Computed values

PET-MAD-S 1.6+D3(BJ) (machine-learned potential) predicts that Mo2 Re1 S8 Ta1 (#25) has a volume of 18.0 Å³ per atom.
EAM (force field) gives Ni1 Pd1 (#164) (uniaxially strained by -0.5% along [112̄0]) a volume of 13.1 Å³ per atom.
DFT (r2SCAN) gives In2Al2As3P (Pm) a computed band gap of 1.23 eV.
DFT-PBEsol gives monoclinic tungstic oxide (#14) ((001) biaxial strain, ε∥ = +2%, ε⊥ = 0) (remark: doubtful) an electron effective mass of 0.37 electron masses. Experimentally, unstrained WO3 (P21/c) has an electron mass of 0.9 m_e (298 K, approximate value).
DFT-PBE predicts that rubidium fluoride (#216) has a formation energy of -2.57 eV per atom. When RbF (Fm-3m) is measured, the formation enthalpy is -558 kJ/mol (298 K, thermochemical tables).
DFT (LDA) gives indium(II) telluride (#12) a volume of 29.5 Å³ per atom. When InTe (Fm-3m) is measured, the volume is 29.22 Å³/atom (diffraction).
DFT-PBEsol gives O2 Pb1 Se1 Zr1 (#123) a hole mass (harmonic mean over directions) of 0.169 m_e.
DFT-PBEsol gives lead ferrotantalate (#25) (at 1.5 GPa) a computed band gap of 0.00 eV.
PBE0@PBE predicts that LaBrCl2 (Pm) (-1.5% uniaxial strain along [100]) has a computed band gap of 6.90 eV.
rev-vdW-DF2 predicts that hexagonal boron nitride (uniaxially strained by +1.6% along [11̄00]) has a lattice constant a of 2.538 Å, a lattice constant c of 6.553 Å, a density of 2.277 g/cm³, a mean distance to the nearest neighbour of 1.454 Å, a shortest distance from N to its first shell of neighbours of 1.454 Å and a longest distance from N to its first shell of neighbours of 1.467 Å. In the lab, unstrained BN (hexagonal (h-BN), P63/mmc) shows a = 2.5, c = 6.66 Å. In the lab, unstrained BN (hexagonal, P63/mmc) shows a density of 2.26 g/cm³.
r²SCAN+rVV10 predicts that S2 Se1 Sn2 Te1 (#156) (constrained to the Mo₂S₂SeTe lattice) (remark: doubtful) has a density of states within about 0.4 eV of the Fermi level of 0.386 states/eV per atom.
DFT-PBE gives Hf1 O4 S4 V3 (#65) a density of states within about 0.4 eV of the Fermi level of 0.497 states/eV per atom and a spin polarisation near the Fermi level of 71.54 %.
PET-MAD-S 1.6 (machine-learned potential) predicts that C1 Hf1 Ru1 (#189) has a bulk modulus of 245 GPa.
DFT (r2SCAN) predicts that Ge1 N8 Si5 (#6) has a computed smallest direct gap of 4.785 eV.
DFT (r2SCAN) gives boron subphosphide (#166) (at 3 GPa) a lowest optical phonon at the zone centre (negative if imaginary) of 344.1 cm⁻¹.
DFT-PBEsol gives Ti8CN3 (C222) (+2.4% biaxial strain in the (001) plane) a computed band gap of 0.00 eV.